compound	space group	case	functional	computed bandgap energy [eV]	experimental value
H2P2ZrO6	P-3m1	-	HSE06@PBE	6.3	-
orthorhombic GeZrO4	Cmmm, #65	(100) slab, 6.5 Å thin film	DFT (r2SCAN)	2.3	-
tetragonal SnPbO2	P4/nmm, #129	freestanding sheet, 1-layer slab	DFT (PBE)	2.6	-
Ge2Si5C	I-4	(100) surface, 5.3 Å film	DFT (PBEsol)	0.6	-
orthorhombic HfTa3	Cmmm, #65	(010) slab, 4.7 Å thin film	DFT-LDA	0.0	-
trigonal SbPbAsO6	P312, #149	-	HSE06@PBE	3.5	-
B4 magnesium selenide	-	-	HSE06@PBE	3.6	MgSe (zinc blende, F-43m): band gap 4.05 eV (300 K)
SrRuO3	Pnma	(100) surface, 11.0 Å film	DFT (PBE)	0.0	bulk SrRuO3 (Pnma): band gap 0 eV (a metal, no gap)
Cs2LiVO4	Cmc21	-	r2SCAN+rVV10	4.4	optical gap 3.7 eV (at an unstated temperature, by diffuse reflectance, on a polycrystalline sample)
BiSb3Se2Te4	-	sheet	HSE06@PBE	1.0	-
GeSSe	-	freestanding sheet	RPBE+D3	0.2	-
tetragonal BaSrMoO4	I4mm, #107	-	hybrid DFT (HSE06)	0.0	-